Calculated properties

Task: estimate the DFT-r2SCAN result for CeYCo6B4 (P6/mmm).
Answer: calculated density 8.00 g cm⁻³, ΔE vs. competing phases 23 meV per atom, cohesive energy 5.49 eV/atom and total DOS at the Fermi energy 0.19 per eV per atom

Task: estimate the DFT-r2SCAN result for wurtzite-stannite Cu2CdSiS4.
Answer: G 31 GPa and tensile modulus 82 GPa

Task: estimate the DFT-PBE result for Pt5P2 (C2/c).
Answer: formation enthalpy -0.28 eV/atom

Task: estimate the DFT-r2SCAN result for AcRhTe (F-43m).
Answer: mean atomic volume 27.7 A^3/atom

In the lab, MoO2Cl2 (phase not stated) shows a formation enthalpy of -732.1 kJ/mol (298 K).
Q: What does r2SCAN+rVV10 give for MoO2Cl2 (Fmm2)?
A: The formation enthalpy is -1.66 eV/atom.

Q: What does DFT-r2SCAN give for YbPd2 (Fd-3m)?
A: The magnetic moment per atom is 0.00 μB/atom.

Q: What does r2SCAN+rVV10 give for PbTaO4 (C2/c)?
A: The mean atomic volume is 13.5 A^3/atom.

Q: What does DFT-r2SCAN give for ScCo3C (Cmcm)?
A: The largest atomic magnetic moment is 2.01 Bohr magnetons, the magnetisation μ0M is 0.00 T, the magnitude of the spin polarization at the Fermi level is 0.0 % and the magnetic energy difference ΔE = E_other − EFM (lowest-energy other order) is -84 meV per magnetic atom.

Task: estimate the vdW-DF3-opt2 result for SnSb2Te4 (R-3m).
Answer: magnetic moment per atom 0.00 μB/atom

Q: What does r2SCAN+D4 give for NbTeBr3 (P2/c)?
A: The magnetic moment per atom is 0.00 μB/atom.

Q: What does DFT-HSE06 give for YAgS2 (I4_1md)?
A: The magnetic moment per atom is 0.00 μB/atom.

Task: estimate the DFT-r2SCAN result for NiGeTeO6 (R3).
Answer: largest atomic magnetic moment 1.62 Bohr magnetons, magnetisation μ0M 0.24 T and magnetic energy difference ΔE = E_other − EFM (lowest-energy other order) 0.0 meV per magnetic atom

Task: estimate the TASK result for Ca3YBN4 (C2/m).
Answer: computed difference between the minimum direct gap and the fundamental gap with the TASK functional 0.02 eV

Q: What does r2SCAN+rVV10 give for NaTlTeSe2 (Cmc2_1)?
A: The mean atomic volume is 28.2 A^3/atom.

Task: estimate the r2SCAN+rVV10 result for ordered Hf0.5Zr0.5S2 (P2/m).
Answer: mean atomic volume 22.6 A^3/atom

Task: estimate the DFT-HSE06 result for Na5AgBi2 (I-42d).
Answer: computed band-gap energy 0.00 eV

Q: What does r2SCAN+rVV10 give for LuAuSe2 (C2/m)?
A: The mean atomic volume is 28.0 A^3/atom.

Q: What does DFT-r2SCAN give for NaLiCrO4 (I212121)?
A: The calculated density is 2.77 g cm⁻³, the ΔE vs. competing phases is 29 meV per atom and the cohesive energy is 4.57 eV/atom.

Q: What does DFT-r2SCAN give for perovskite KFeF3?
A: The formation enthalpy is -2.68 eV/atom.

Q: What does r2SCAN+rVV10 give for K2CaSe2 (P-3m1)?
A: The formation enthalpy is -1.56 eV/atom.

Q: What does r2SCAN+rVV10 give for LiMnP (P4/nmm)?
A: The largest atomic magnetic moment is 3.72 Bohr magnetons, the magnetisation μ0M is 0.00 T, the magnitude of the spin polarization at the Fermi level is 0.0 % and the magnetic energy difference ΔE = E_other − EFM (lowest-energy other order) is -346 meV per magnetic atom.

Task: estimate the r2SCAN+rVV10 result for Rb4AsTe4 (P3).
Answer: magnetic moment per atom 0.00 μB/atom

Task: estimate the DFT-PBE result for double perovskite Cs2AgSbCl6.
Answer: formation enthalpy -1.34 eV/atom

Q: What does DFT-HSE06 give for KTaS3 (Cc)?
A: The magnetic moment per atom is 0.00 μB/atom.

In experiments on CdAl2Se4 (I-4), the band gap is 3.08 eV (13 K, optical energy gap) and the density is 4.54 g/cm³ (tetragonal, chalcopyrite type, calculated from X-ray cell).
Task: estimate the HSEsol result for thiogallate-type CdAl2Se4.
Answer: computed minimum direct band gap 3.07 eV, calculated density 4.54 g cm⁻³ and ΔE vs. competing phases -13 meV per atom

Task: estimate the r2SCAN+D4 result for ClO2 (P-1).
Answer: calculated density 2.38 g cm⁻³ and ΔE vs. competing phases 202 meV per atom

Task: estimate the DFT-r2SCAN result for Th2Bi (P4/nmm).
Answer: computed band-gap energy 0.00 eV

Q: What does r2SCAN+rVV10 give for SrHf2O4F2 (Pbcn)?
A: The calculated density is 8.03 g cm⁻³, the ΔE vs. competing phases is 85 meV per atom and the cohesive energy is 7.08 eV/atom.

Q: What does DFT-r2SCAN give for Sr2GaSbO6 (C2/m)?
A: The formation enthalpy is -2.47 eV/atom.

Task: estimate the DFT-HSE06 result for low-BaSi2O5.
Answer: magnetic moment per atom 0.00 μB/atom

Q: What does DFT-HSE06 give for TbNbO4 (C2/m) (remark: 4f levels left out)?
A: The computed minimum direct band gap is 5.26 eV.

Task: estimate the r2SCAN+D4 result for AsBr3Cl2 (P6_3/mmc).
Answer: mean atomic volume 31.5 A^3/atom